Simulation summary

C7Ta3V2W2 [R3m] by SevenNet-l3i5 (machine-learned potential) -> formation enthalpy -0.3 eV per atom
BeCa3N2O [P4/mmm] by MACE-MPA-0 (machine-learned potential) -> VRH shear modulus G 54.06 GPa, E_Hill 136.4 GPa, elastic stiffness c11 184.3 GPa, elastic stiffness c12 48.22 GPa, elastic stiffness c13 43.83 GPa, elastic stiffness c33 218.7 GPa
AuCrS2 [P2/c] by DFT-PBEsol (remark: not the ground state) -> net magnetic moment μ 0.7 Bohr magnetons per atom
HgSSeZn [P63mc] by DFT-r2SCAN -> hole eff. mass (directional harmonic avg.) 0.198 m₀
Cl4CsH2Rb [I422], under an applied pressure of 1.5 GPa by HSE06+BSE -> 589 nm refractive index with excitonic contributions included 1.782
Sr2OTe [P4/nmm], at 6 GPa by DFT-r2SCAN -> hole eff. mass (directional harmonic avg.) 0.649 m₀, median optical transition energy 6.286 eV
GaPt2Si [P21/m] by MACE-MPA-0 (machine-learned potential) -> wavenumber of the lowest-lying optical phonon at the Brillouin zone centre (negative if imaginary) 58.67 cm⁻¹
SnS2 [R-3m] by TPSS -> calculated band gap 1.4 eV [measured: SnS2 (berndtite, P-3m1): band gap = 2.1 eV]
Fe2O3Pr2Se2 [I4/mmm] by DFT-r2SCAN -> density of states within about 0.2 eV of the Fermi energy 0.396 states/eV per atom, spin polarization around the Fermi energy -18.94 %, maximum atom-resolved spin moment 3.524 μ_B
Al3As7Ga4 [C2], C2 chemical order, 48% hetero-pairs by DFT (LDA) -> formation enthalpy -0.4 eV per atom
C5H3At2N [Fmm2] by r²SCAN+rVV10 -> electron effective mass 0.80 m₀
antifluorite Cl6K2Re by SCAN (remark: not the ground state) -> mean atomic volume 26 Å^3/atom [measured: volume = 26.64 Å³/atom (diffraction)]
Al5Ga6La3Sc [F222] by MACE-MPA-0 (machine-learned potential) -> VRH shear modulus G 39.31 GPa, E_Hill 100.5 GPa, Hill-averaged Poisson ratio 0.278, longitudinal wave velocity of the polycrystalline aggregate 4.888 km s⁻¹, shear sound speed (polycrystalline) 2.709 km s⁻¹, Θ_D (elastic) 325.8 K
V2InN [R3m] by RPA@r²SCAN -> formation enthalpy -0.6 eV per atom
Cu3Ge4O12Sr [Im-3] by DFT-HSE06 (remark: doubtful: it includes the strain energy of another functional's geometry) -> formation enthalpy -1.6 eV per atom
PuSb [Pm-3m] by PBEsol+SOC -> calculated band gap 0.0 eV